Simulation summary

rhenium molybdenum oxide (ReMoO6) (Pmm2, No. 25) (-4.5% uniaxial strain along [010]) was studied in DFT (PBEsol) (remark: doubtful), where its E(ε) − E(0) equals 42.41 meV per atom.

PbOS (P4/nmm, No. 129) was studied in r2SCAN+rVV10 (remark: without LO-TO splitting), where its maximum zone-center phonon frequency (no LO-TO splitting) equals 523 cm⁻¹.

GeBi3SbS7 (P3m1, No. 156) was studied in rev-vdW-DF2, where its average volume per atom equals 24.7 Å³ per atom.

Within DFT (r2SCAN), PtSi (F-43m) (remark: doubtful: it includes the strain energy of another functional's geometry) is found to have a formation energy from the elements of -0.40 eV atom⁻¹. Experimentally, PtSi (Pnma) has a formation enthalpy of -120 kJ/mol (298.15 K).

magnesium zinc oxide (Mg5ZnO6) (C2/m, No. 12) was studied in MACE-MPA-0 (machine-learned potential), where its average volume per atom equals 9.7 Å³ per atom.

rock salt ThC (Fm-3m, No. 225) was studied in MACE-MPA-0 (machine-learned potential), where its aggregate compressional wave velocity V_P equals 4.591 km s⁻¹, its aggregate shear-wave velocity V_S equals 2.467 km s⁻¹ and its Debye temperature from elastic constants equals 307.1 K. As measured, it has a Debye temperature of 262 K (calorimetric, heat capacity).

Au3Ag5 (Pm) was studied in SevenNet-l3i5 (machine-learned potential), where its lowest ω_opt(Γ) (< 0 if imaginary) equals 44.63 cm⁻¹.

Within DFT (LDA), ordered InTe0.5Se0.5 (R3m, No. 160) is found to have a lowest ω_opt(Γ) (< 0 if imaginary) of 36.33 cm⁻¹.